{"formula": "Y6NbS12", "sg": "R-3", "xc": "r2SCAN", "volume [Å³ per atom]": 23}
{"formula": "ordered Ta0.5Nb0.5", "sg": "#25", "xc": "AM05", "density of states within about 0.2 eV of the Fermi level [states/eV per atom]": 1.403}
{"formula": "BaZrF6 (barium fluorozirconate)", "sg": "#225", "case": "(110) biaxial strain, ε_∥ = -2.25%, ε_⊥ = 0", "xc": "HSE06", "calculated band gap [eV]": 9.3}
{"formula": "Al7Ni3Pt2Ir2", "sg": "#123", "xc": "MS-PBEl", "formation energy [eV per atom]": -0.9}
{"formula": "zinc blende cadmium(II) selenide", "xc": "SCAN", "volume [Å³ per atom]": 28, "experimental value": "CdSe (P63mc): volume = 28.05 Å³/atom (diffraction)"}
{"formula": "KAlSe2", "sg": "I4/mcm", "case": "+1.2% biaxial strain in the (001) plane", "xc": "B3LYP", "onset of strong absorption (10 per μm) [eV]": 5.091, "reflectance at 589 nm [%]": 13.53, "refractive index at 589 nm": 2.163, "extinction coefficient at 589 nm": 0.000, "refractive index at 193 nm": 3.157, "extinction coefficient at 193 nm": 1.637}
{"formula": "NbAlPb2O6", "sg": "#225", "case": "-1.2% [110] uniaxial strain", "xc": "vdW-DF3-opt1", "calculated smallest direct gap [eV]": 2.595}
{"formula": "ordered ZrPtTe1.5Se2.5", "sg": "#6", "xc": "BEEF-vdW", "volume [Å³ per atom]": 28}
{"formula": "C18H10Cl2O2Se2", "sg": "#2", "xc": "r²SCAN+D3(BJ)", "volume [Å³ per atom]": 11}
{"formula": "C24H16S2", "sg": "#14", "case": "under 1 GPa pressure", "xc": "mTASK", "calculated band gap [eV]": 2.3}
{"formula": "Bi4Cu2Ba", "sg": "#65", "xc": "optB88-vdW", "remark": "doubtful", "density of states within about 0.2 eV of the Fermi level [states/eV per atom]": 0.450}
{"formula": "C7H8O2Te", "sg": "#2", "xc": "r²SCAN+D3(BJ)-ATM", "hole mass (harmonic mean over directions) [m_e]": 2.197}
{"formula": "C4H12I4N2", "sg": "#2", "case": "under 1.5 GPa pressure", "xc": "HSE06", "longest distance from C to its first shell of neighbours [Å]": 1.090, "change in volume [%]": -14.51}
{"formula": "cubic Laves phase Pt2Ca", "xc": "BLYP", "remark": "without LO-TO splitting", "highest zone-center phonon frequency [cm⁻¹]": 194}
{"formula": "InAgRuMg", "sg": "#111", "xc": "PBEsol", "volume [Å³ per atom]": 17}
{"formula": "NbSrNO2", "sg": "#99", "xc": "HSE06", "volume [Å³ per atom]": 14}